Computed values

| Formula | Symmetry | System | expt. | Method | Remark | Result |
|---|---|---|---|---|---|---|
| B1 strontium telluride | - | - | smallest direct gap 3.6 eV (optical spectroscopy) | HSE06 | - | calculated E_g^dir 3.29 eV |
| PdNiLu₂ | R3̄m | - | - | r2SCAN | - | total magnetic moment per atom 0.0 μB per atom |
| BeMgCaN₂ | C2/m | - | - | r2SCAN | - | E_f -1.0 eV per atom |
| anti-Ruddlesden–Popper Ba₄As₂O | I4/mmm | - | - | HSE06 | - | cell volume per atom 33 Å3/atom |
| InCoLi₂ | I4̄m2 | - | - | r2SCAN | - | ρ 5.00 g/cc; energy above the lowest-energy combination of other phases 219 meV per atom; energy of cohesion 2.62 eV per atom; DOS at E_F 0.40 per eV per atom |
| PtLi₂Sb | F4̄3m | wavelength: 800, thickness: 10 | - | PBEsol | - | smallest principal plasma frequency ħω_p 6.11 eV; ω_p,mid/ω_p,max (principal values) 1; optical transmission window width above the lowest-energy plasmon 0.00 eV; reflectivity R(λ = 800 nm) 83 %; −ε′/ε″ (800 nm) 2.99; CIE 1976 lightness (L*) 51 |
| ordered CsTe₀.₅S₁.₅ | P2₁/c | - | - | r2SCAN+rVV10 | - | E_f -0.9 eV per atom |
| sodium antimony disulfide | R3̄m | - | NaSbS2 (P-1): volume 23.95 Å³/atom (diffraction) | PBEsol | - | cell volume per atom 22 Å3/atom |
| Sr3MgTiN4 | Pnna | - | - | r2SCAN | - | total magnetic moment per atom 0.0 μB per atom |
| CsSb(CO3)F2 | P-1 | - | - | r2SCAN | - | ρ 3.84 g/cc; energy above the lowest-energy combination of other phases -4 meV per atom; energy of cohesion 4.65 eV per atom |
| lithium tetrahydridogallate | Cmcm | - | - | r2SCAN+rVV10 | - | total magnetic moment per atom 0.0 μB per atom |
| stannous bromide | Pnma | - | - | r2SCAN+rVV10 | without LO-TO splitting | maximum zone-center phonon frequency (no LO-TO splitting) 181 1/cm |
| lanthanum dihydride | P6̄2m | - | - | r2SCAN | - | total magnetic moment per atom 0.2 μB per atom |
| Be₂Zr | P6/mmm | compare: mixture | - | PBE | - | DFT-PBE atomic volume 13.61 Å3/atom; ΔE_f (PBE) -0.165 eV per atom |
| iridium diarsenide | Pa3̄ | - | - | r2SCAN with the coupling to phonons | - | Sommerfeld constant γ from r2SCAN 17.90 mJ/(mol K²) |
| Mg₃BaSiN₄ | I4₁/a | - | Mg3BaSiN4 (P-1): band gap 4.0 eV (approximate) | HSE06 | - | calculated E_g^dir 3.72 eV |